Calculated properties

compound	space group	functional	result	experiment
LiNiPO4	Pnma	r²SCAN+rVV10	volume 9.6 Å³/atom	volume 9.81 Å³/atom (diffraction)
full-Heusler Pd$_2$HfIn	-	rev-vdW-DF2	net moment 0.00 μB/atom	-
Ba$_2$HgS$_5$	Pnma, #62	r2SCAN meta-GGA	energy of formation -1.36 eV/atom	-
O'3-sodium nickel oxide	C2/m, #12	B3LYP	theoretical band gap 2.37 eV	-
α-strontium phosphate	R-3m, #166	HSE06+D3	lattice constant a 5.339 Å; lattice constant c 19.617 Å	a = 5.39, c = 19.79 Å
Ba$_4$Ge$_3$S$_9$Cl$_2$	P6$_3$, #173	B3LYP	volume 30.7 Å³/atom	volume 27.96 Å³/atom (293 K, diffraction)
NaCl-type cesium fluoride	-	r²SCAN+D3	theoretical least direct gap 6.20 eV	-
Pb4Ga4GeS12	P-421c	DFT (PBE)	lattice constant a 12.948 Å; lattice constant c 6.281 Å	a = 12.673, c = 6.128 Å (tetragonal)